α-MoGe2 | SevenNet-l3i5 (machine-learned potential) | volume: 16.1 Å³/atom; vs observed: volume = 15.65 Å³/atom (diffraction)
TaSiC2 (space group R3m), Li_i^{×}, 28-atom simulation cell, with respect to the elemental phases | r2SCAN (remark: doubtful) | defect formation energy: 0.13 eV
Sn15GaGe16 (space group I-43m) | PBEsol (remark: doubtful) | density of states within about 0.4 eV of the Fermi level: 0.118 states/eV per atom
Al3Ni (space group R-3m), Cd_Al (3-fold site), dopant: Cd, 3.7% | vdW-DF-cx | density of states within about 0.4 eV of the Fermi level: 0.354 states/eV per atom
SnSi9 (space group Cm), neutral Sn-on-Si antisite (site 1 of 9), 30-atom cell, Si-rich | r2SCAN | defect formation energy: -0.33 eV
AlY2Si2 (space group C2/m), As_Si, 1 in every 14 substituted | r2SCAN | lattice constant a: 7.059 Å | lattice constant b: 8.712 Å | lattice constant c: 4.060 Å | mean distance from the doped site to its 3 nearest neighbours: 2.660 Å | change in volume per atom: 0.302 %
NbW2Mo2 (space group C2/m), (100) surface, 13.1 Å film | PBE | work function: 4.33 eV
TaTiC2 (space group R-3m), (11-20) surface, 4.6 Å slab | r2SCAN (remark: doubtful: it includes the strain energy of another functional's geometry) | surface energy: 3.88 J/m2
Ru, (10-10) film, about 12 Å thick, with Ir for the outermost Ru | PBE | density of states within about 0.2 eV of the Fermi level: 1.094 states/eV per atom
hexagonal close-packed Pt, Ga_Pt, 1 in every 36 substituted | PBEsol | lattice constant a: 2.725 Å | lattice constant c: 4.691 Å | mean distance from the doped site to its 12 nearest neighbours: 2.746 Å | change in volume per atom: -0.284 %
Hf2N2O (space group C2/m), (100) surface, 11.1 Å slab | PBEsol | calculated smallest direct gap: 2.131 eV
Sn2SiGeO8 (space group Imm2) | MACE-MPA-0 (machine-learned potential) | shear modulus (Hill average): 94.01 GPa | Young's modulus (Hill average): 242.3 GPa | highest zone-centre vibration of the computed cell: 802.3 cm⁻¹ | Poisson's ratio (Hill average): 0.289 | longitudinal speed of sound in a polycrystal: 7.254 km/s | transverse speed of sound in a polycrystal: 3.955 km/s
PbSi2C3 (space group Imm2), Ge_Si, 1 in every 10 substituted | PBE0@PBE | calculated widest gap near the Fermi level: 2.169 eV | calculated gap between filled and empty levels: 2.169 eV
ordered Si0.75Sn0.25 (space group P-4m2), Si_Sn^{×}, (001) biaxial strain ε = +1.6%, 32-atom cell, Si-rich limit | MACE-MPA-0 (machine-learned potential) | defect formation energy: 0.32 eV
ordered Ga0.5Al0.5Sb (space group P3m1) | PBE (remark: doubtful: the gap is so narrow that the bands may be crossed or inverted) | calculated band gap: 0.07 eV
In2Al4N5P (space group P3m1), neutral Al vacancy (site 4 of 4), 36-atom cell | PBEsol | density of states within about 0.4 eV of the Fermi level: 0.066 states/eV per atom